Ca2Ir4InGe3 (space group P-4m2), As substituting for Ge (4-fold site), 6.67% As | r²SCAN | cell length a: 4.207 angstrom | c: 10.55 angstrom | average distance from the dopant site to its 4 nearest neighbors: 2.563 angstrom | volumetric strain based on volume per atom: -0.079 %
tetragonal AmOCl (space group P4/nmm), I_{Cl} defect, 1 in every 8 substituted | PBEsol (remark: doubtful) | density of states within about 0.4 eV of the Fermi energy: 1.401 states/eV per atom | spin polarisation near the Fermi level: 100 %
monoclinic Cd5STe4 (space group Cm), Se_{Te} defect (site 2 of 4), 1 in every 12 substituted | r²SCAN | cell length a: 7.834 angstrom | b: 4.523 angstrom | c: 18.66 angstrom | average distance from the dopant site to its 4 nearest neighbors: 2.671 angstrom | volumetric strain based on volume per atom: -1.320 %
NiAgSe3 (space group C2/m) | MACE-MPA-0 (machine-learned potential) | V/N: 20.5 Å³/atom
SnGeTe2 (space group C2), Sb substituting for Sn (site 2 of 3), 1 in 9 | r²SCAN (remark: doubtful) | substitution energy E_sub: 0.94 eV
trigonal NbTaN2 (space group P-3m1), S_{N} defect, with 12.5% sulfur | rMS-RPBEl | density of states within about 0.4 eV of the Fermi energy: 0.331 states/eV per atom
cubic ZnLa2Ge (space group Fm-3m), K_{La} defect, 1 in every 16 substituted | r²SCAN | density of states within about 0.4 eV of the Fermi energy: 0.657 states/eV per atom
trigonal HgCdMg2Te4 (space group P3m1) | r²SCAN | mh* (harmonic average over directions): 0.240 m_0
Ca3Mg3In2 (space group P-62m) | rev-vdW-DF2 | density of states within about 0.4 eV of the Fermi energy: 0.663 states/eV per atom
MgTaPt2, (110) film, about 12 Å thick | PBEsol | density of states within about 0.2 eV of the Fermi energy: 0.612 states/eV per atom
monoclinic GaAgP2S6 (space group C2) | LDA | average electron effective mass: 0.32 m_0
TiSi2 (space group P21/m) | PBEsol | Debye temperature derived from elastic moduli: 721.0 K; vs lab value: TiSi2 (Fddd): Debye temperature 727 K (single crystal, from elastic constants, Hill average of Nakamura's measured single-crystal elastic constants)
tetragonal Sn2CaS3 (space group I4/mmm), (110) facet, 5.7 Å slab | optB88-vdW | surface energy γ: 0.37 J/m^2
LaY2In3 (space group P4/mmm) | PBEsol | V/N: 26.8 Å³/atom
triclinic Pb2Mg2Se3Te (space group P1), (010) facet, 4.2 Å slab | HSE06 | electron affinity (EA): 2.83 eV
triclinic HgZn3Cd2S5Te (space group P1) | r²SCAN | average electron effective mass: 0.15 m_0
GdNbO4 (space group I41/a), (001) surface, 8.3 Å film | r²SCAN (remark: doubtful: it includes the strain energy of another functional's geometry) | surface energy γ: 0.94 J/m^2
Al4NP3 (space group R3m), (11-20) surface, 5.5 Å film | r²SCAN | electron affinity (EA): 4.65 eV
monoclinic Ga3CuTi3 (space group C2/m), neutral Ti_{Ga} defect (next to 1 Cu, 3 Ga and 7 Ti), 42-atom simulation cell | PBEsol | density of states within about 0.4 eV of the Fermi energy: 0.758 states/eV per atom
monoclinic NbLaBa2O6 (space group C2/m), In_{Nb} defect, 1 in every 4 substituted | DD-RSH-CAM | computed width of the largest electronic gap close to EF: 3.542 eV | computed HOMO-LUMO energy gap ΔEHL: 0.000 eV
monoclinic SnCd4GeO8 (space group C2/m), neutral V_{O} defect (next to 3 Cd and 1 Sn), 28-atom simulation cell | HISS | computed width of the largest electronic gap close to EF: 1.499 eV | computed HOMO-LUMO energy gap ΔEHL: 1.499 eV
tetragonal Al4Ni2CoFeIr4Zr4 (space group I-42m) | GAM | density of states within about 0.4 eV of the Fermi energy: 0.639 states/eV per atom | spin polarisation near the Fermi level: 3.46 % | largest on-site spin moment: 2.242 μ_B
orthorhombic MgCaBa3 (space group Cmcm), neutral Ca_{Ba} defect (4-fold site), 30 atoms per supercell, pure elements as reference | r²SCAN+SOC (remark: doubtful: it includes the strain energy of another functional's geometry) | formation energy: 0.01 eV
tetragonal BiPd9Fe2 (space group P4/mmm), Pt_{Pd} defect (site 2 of 4), 1 in every 18 substituted | SevenNet-l3i5 (machine-learned potential) | substitution energy E_sub: -0.27 eV
monoclinic HfLi2Na2O4 (space group C2/m), (001) facet, 12.2 Å slab | r²SCAN (remark: doubtful: two programs disagree under PBEsol) | electron affinity (EA): 0.79 eV
orthorhombic CdPb3S4 (space group Imm2), (100) facet, 8.1 Å slab | HSE06 | ⟨dNN⟩: 2.583 angstrom | film thickness t from the outermost nuclear positions: 9.180 angstrom | smallest interatomic separation: 2.446 angstrom
tetragonal In2AgNaTe4 (space group I-42m), Sn_{In} defect, 1 in every 10 substituted | PBEsol (remark: doubtful: the k-mesh, or the interpolation on it, may be too coarse) | net spin magnetic moment per cell: 0.247 μ_B | largest on-site spin moment: 0.034 μ_B
hexagonal Ti5P3 (space group P63/mcm) | WC | density of states within about 0.4 eV of the Fermi energy: 0.865 states/eV per atom
Pb2Sn4ZnHgSe8 (space group C2/m) | r²SCAN | density: 7.051 g/cm^3 | ⟨dNN⟩: 2.914 angstrom | cell length a: 14.53 angstrom | b: 8.438 angstrom | c: 8.365 angstrom | lattice angle β of the conventional cell: 124.9 degrees
ThSi2-type YSi2 (space group I41/amd), Mn substituting for Y, 1 in 10 | r²SCAN | density of states within about 0.4 eV of the Fermi energy: 0.422 states/eV per atom | spin polarisation near the Fermi level: -3.28 % | net spin magnetic moment per cell: 4.052 μ_B | largest on-site spin moment: 3.821 μ_B
tetragonal RaFAt (space group P4/nmm), (101) facet, 8.3 Å slab | PET-MAD-S 1.6 (machine-learned potential) | surface energy γ: 0.40 J/m^2
rhombohedral LiN3 (space group R-3m), (11-20) facet, 8.1 Å slab | GW (G0W0@r²SCAN) (remark: doubtful) | computed direct band gap: 7.806 eV